[DFT-r2SCAN] Ga2NAs (P3m1), neutral Ga vacancy (4-fold site), 36-atom cell: average DOS within approximately ±0.4 eV of the Fermi level = 0.131 states/eV per atom
[DFT-PBE] alpha-germanium selenide (No. 62), two-dimensional crystal, 2 layers: calculated bandgap energy = 1.0 eV [measured: GeSe (Pnma): band gap = 1.26 eV (nanostructure, 4 layers, diffuse reflectance)]
[DFT-r2SCAN] PdAuSn8 (C222), (010) surface, 17.3 Å film: electron work function = 4.1 eV
[MEAM (force field)] Fe3Ni (Fm-3m): VRH shear modulus G = 66.15 GPa, aggregate Young's modulus Y (VRH) = 176.0 GPa, polycrystalline Poisson's ratio ν (Hill average) = 0.330, isotropic aggregate V_P = 5.694 km s⁻¹, transverse sound velocity v_t of the polycrystalline aggregate = 2.866 km s⁻¹, Debye temperature from elastic wave velocities = 421.9 K
[HSEsol] orthorhombic ordered Sn0.5Ge0.5O2 (No. 65), Cr substituting for Ge (Cr(Ge)), 1 in 4 (remark: doubtful): calculated widest DOS gap near the Fermi level E_F = 1.875 eV
[DFT-PBE] ZrTiN2 (R-3m), neutral Zr vacancy, 32-atom cell, from the pure elements (remark: doubtful: it includes the strain energy of another functional's geometry): E_f = 2.5 eV
[MACE-MPA-0 (machine-learned potential)] trigonal Hf4ZrSe9Te (No. 156), neutral interstitial Cu (Cu(i)), 45-atom cell, from the pure elements (remark: doubtful: it includes the strain energy of another functional's geometry): E_f = 0.3 eV
[DFT-PBEsol] (11-20) rhombohedral ordered Ga0.5Al0.5N surface (No. 160), 7.8 Å film: IP = 5.7 eV
[DFT-PBEsol] cubic WO3 (tungsten(VI) oxide) (No. 221), neutral vacant W site (Va(W)), 32-atom cell: net spin magnetic moment per cell = 6.001 μ_B, maximum spin magnetic moment on a single atom = 0.706 μ_B
[DFT-r2SCAN] trigonal Co4Cu3 (No. 156): average DOS within approximately ±0.4 eV of the Fermi level = 0.592 states/eV per atom, spin polarization near the Fermi level = -52.77 %, maximum spin magnetic moment on a single atom = 1.891 μ_B
[DFT (LDA)] Na2Ta2S5O (I4/mmm) (remark: doubtful: the cell and its end members may not have kept one structure): energy relative to the composition-weighted average of NaTaO3 and NaTaS3 in their Pm-3m forms = 22.36 meV/atom
[DFT (LDA)] orthorhombic Pt2InAs (No. 31): calculated bandgap energy = 0.0 eV
[DFT-PBEsol] hexagonal TiSiC2 (No. 186), N substituting for C (N(C)) (next to 1 Si and 3 Ti), 1 in 16 (remark: doubtful: it includes the strain energy of another functional's geometry): energy of substitution = -2.6 eV
[DFT-PBE] (001) cubic zirconium carbide surface, 7.1 Å film: average DOS within approximately ±0.2 eV of the Fermi level = 0.188 states/eV per atom
[rev-vdW-DF2] TaSSe (P21/m), sheet, 5 layers: average DOS within approximately ±0.2 eV of the Fermi level = 0.476 states/eV per atom
[DFT-PBEsol] orthorhombic RuRhCoAl3 (No. 38), neutral vacant Rh site (Va(Rh)), 24-atom cell: mean radial shift ⟨Δr⟩ of the defect's first neighbours (negative if inward) = -0.028 angstrom, largest atomic shift in the host crystal = 0.085 angstrom
[PW91] (010) monoclinic La2CoRuO6 surface (No. 14), 8.6 Å film: net magnetization = 0.5 Bohr magnetons per atom
[PET-OMat-S+D3(BJ) (machine-learned potential)] monoclinic InGa3AlP4As (No. 8): VRH shear modulus G = 42.73 GPa, aggregate Young's modulus Y (VRH) = 108.0 GPa, max. Γ phonon freq. (computed cell) = 438.1 cm⁻¹, energy relative to the composition-weighted average of Ga4AlP4As and In4AlP4As in their Cm forms = 6.360 meV/atom, polycrystalline Poisson's ratio ν (Hill average) = 0.264, empirical Vickers hardness estimate = 6.452 GPa
[PBEsol+U] hexagonal ordered Mg0.5Zn0.5O (No. 187), N substituting for O (N(O)) (next to 3 Mg and 2 Zn), 25% N: net spin magnetic moment per cell = 0.949 μ_B, maximum spin magnetic moment on a single atom = 0.519 μ_B
[DFT-PBE] monoclinic ordered W0.5Mo0.5Te2 (No. 12), two-dimensional crystal, 2 layers: electron affinity = 3.7 eV
[DFT-PBE] (100) monoclinic Cu2Zn surface (No. 12), 3.9 Å film: surface energy = 1.2 J/m^2
[DFT-PBEsol] trigonal WSiC2 (No. 156), neutral vacant C site (Va(C)) (next to 4 Si), under -0.5% of biaxial strain in the (0001) plane (on the ordered crystal's own axes), 32-atom cell, from the pure elements: E_f = 2.1 eV
[DFT-r2SCAN] orthorhombic NaTaO3 (Pnma) (remark: doubtful: it includes the strain energy of another functional's geometry): heat of formation = -2.9 eV/atom [measured: formation enthalpy = -1378 kJ/mol, or -2.856 eV/atom (orthorhombic perovskite, powder, 298 K, oxide melt solution calorimetry with thermochemical cycle)]
[revPBE+D3(BJ)] trigonal MgGeN2 (magnesium germanium nitride) (No. 156), (11-20) surface plane, 9.6 Å film: electron affinity = 3.5 eV
[DFT-PBEsol] orthorhombic CdSb (cadmium antimonide) (No. 61): volume per atom = 29 Å^3/atom [measured: volume = 28.46 Å³/atom (diffraction)]
[PBEsol+D3] 1T-tin diselenide, two-dimensional crystal, 2 layers: cleavage energy = 0.4 J/m^2
[DFT-PBE] tetragonal ordered Si0.5Sn0.25Ge0.25 (No. 115), neutral interstitial Li (Li(i)), 32-atom cell: largest atomic shift in the host crystal = 0.046 angstrom
[DFT-PBE] (100) rutile-type zirconium dioxide surface, 4.9 Å film: electron affinity = 3.3 eV [measured: ZrO2 (phase not stated): electron affinity = 2.5 eV]
[DFT-PBEsol] (0001) rhombohedral yttrium oxyfluoride surface, 6.3 Å film: electron affinity = 1.6 eV
[HSE06@PBE] tetragonal HfGeSi4N8 (No. 82): calculated widest DOS gap near the Fermi level E_F = 3.894 eV, calculated ε(lowest unoccupied) − ε(highest occupied) = 3.894 eV
[DFT (LDA)] hexagonal BAs (boron arsenide) (No. 194), two-dimensional crystal, 1 layer: IP = 5.2 eV
[DFT-PBEsol] tetragonal Ti3SiO8 (No. 115), As substituting for O (As(O)) (next to 2 Ti), 1 in 16: net spin magnetic moment per cell = 1 μ_B, maximum spin magnetic moment on a single atom = 0.350 μ_B